Computed values

With PET-OMat-S (machine-learned potential), we obtain for intermetallic ZrPt2Ag (P4/mmm, #123) an atomic volume of 17.5 Å³ per atom. With DFT (r2SCAN), we obtain for barium strontium magnesium telluride (BaSr2MgTe4) (P2/m, #10) an atomic volume of 36.7 Å³ per atom. Calculations on intermetallic TiRu4Pt (F-43m, #216) with DFT (PBEsol) yield an atomic volume of 14.7 Å³ per atom. Calculations on AlAs3In4Sb2 (Imm2, #44) with HISS yield an atomic volume of 29.2 Å³ per atom. With DFT (PBEsol), we obtain for intermetallic VW (Pm-3m, #221) an atomic volume of 14.2 Å³ per atom. Calculations on RhPtAl2 (Cmmm) with DFT (r2SCAN) yield an atomic volume of 13.8 Å³ per atom. With DFT (PBEsol), we obtain for intermetallic Rh5Sn3 (Cmmm, #65) an atomic volume of 15.7 Å³ per atom. Calculations on polar orthorhombic hafnium(IV) oxide (Pca21, #29) (-4.5% uniaxial strain along [001]) with PET-MAD-S 1.6 (machine-learned potential) yield an atomic volume of 10.8 Å³ per atom. As measured, unstrained HfO2 (P21/c) has a volume of 11.53 Å³/atom (diffraction). With GFN1-xTB (tight binding), we obtain for GeSi3 (R-3, #148) (-0.5% uniaxial strain along [0001]) an atomic volume of 20.7 Å³ per atom. With MACE-MPA-0 (machine-learned potential), we obtain for HfScAg8 (P4/m) an atomic volume of 18.3 Å³ per atom. With PET-OMat-S+D3(BJ) (machine-learned potential), we obtain for calcium cadmium zinc telluride (Ca2Cd2ZnTe5) (R3m, #160) an atomic volume of 36.4 Å³ per atom. Calculations on thoreaulite (O6SnTa2) with DFT (PBEsol) yield an atomic volume of 12.9 Å³ per atom. Experimentally, O6SnTa2 (Cc) has a volume of 12.85 Å³/atom (diffraction). Calculations on FInLi2O2 (P-3m1, #164) with PET-OMAD-S (machine-learned potential) yield an atomic volume of 10.2 Å³ per atom. Calculations on intermetallic MgYZn2Hg (I-4m2, #119) with DFT (LDA) yield an atomic volume of 19.1 Å³ per atom. Calculations on BrF2Na (P63/mmc, #194) (-1.5% uniaxial strain along [0001]) with PET-MAD-S 1.6 (machine-learned potential) yield an atomic volume of 18.1 Å³ per atom. Calculations on GeHfO7SiSn (P1, #1) (-3.6% uniaxial strain along [001]) with DFT (r2SCAN) yield an atomic volume of 12.9 Å³ per atom. With r2SCAN+rVV10, we obtain for kesterite copper cadmium germanium sulfide an atomic volume of 19.6 Å³ per atom. In the lab, Cu2CdGeS4 (Pmn21) shows a volume of 19.85 Å³/atom (diffraction). Calculations on lanthanum ruthenium telluride (La2RuTe) (R-3m, #166) with hybrid DFT (HSE06) yield an atomic volume of 29.8 Å³ per atom. With DFT (r2SCAN), we obtain for intermetallic SrCaAu2Zn (Imm2, #44) an atomic volume of 24.5 Å³ per atom. With MACE-MPA-0 (machine-learned potential), we obtain for TiNbSi4 (P-1) an atomic volume of 14.6 Å³ per atom. Calculations on Cd2S2SeTeZn2 (Cm, #8) with hybrid DFT (HSE06) yield an atomic volume of 25.7 Å³ per atom. Calculations on Ac2AlInTe4 (Pm) with PET-OMat-S (machine-learned potential) yield an atomic volume of 33.1 Å³ per atom. With N12-SX, we obtain for intermetallic MgPt2Ga (P4/mmm, #123) an atomic volume of 14.9 Å³ per atom. Calculations on tin silicide (Sn7Si3) (R3m, #160) with hybrid DFT (HSE06) yield an atomic volume of 30.2 Å³ per atom.